DFT results

In experiments on unstrained VPt3 (Pm-3m), the saturation moment per atom is 0.025 μB (4.2 K, high-field magnetization to 150 kOe). When L12 VPt₃ (uniaxial strain ε = +1.5% along [001]) is calculated with WC (remark: doubtful), the net spin moment is 0.32 Bohr magnetons per atom.

We ran HSE06 on TiPTe [Immm, orthorhombic] and found that its cell volume per atom is 18.4 Å3/atom.

We ran PBEsol on ZnY₂Sc [P4/mmm, tetragonal] and found that its lowest zone-center optical phonon frequency (negative if imaginary) is 99.84 cm^-1, its e-ph resistivity at 300 K (I ∥ ab) is 62.39 μΩ-cm, its phonon-limited electrical resistivity ρ_c at 300 K is 133.1 μΩ-cm, its electron-phonon coupling parameter is 0.630 and its 300 K electron mean free path is 2.221 nm.

We ran PET-OMat-S (machine-learned potential) on Zr₂IrCo₃ [R-3m, rhombohedral] and found that its formation energy from the elements is -0.48 eV per atom.

In the lab, Mn3Sn (P63/mmc) shows a volume of 15.77 Å³/atom (diffraction). When Mn3Sn [P4mm] is calculated with LDA, the cell volume per atom is 13.1 Å3/atom.

We ran MACE-MPA-0 (machine-learned potential) on YZr2Cu [P4mm] and found that its cell volume per atom is 22.4 Å3/atom.

When Ba3SrO4 [Pm-3m] is calculated with r2SCAN (remark: without LO-TO splitting), the highest optical phonon frequency at Γ is 234 cm^-1.

When SrSnSe₂ [R-3m, rhombohedral] is calculated with PET-OMat-S (machine-learned potential), the formation energy from the elements is -1.21 eV per atom.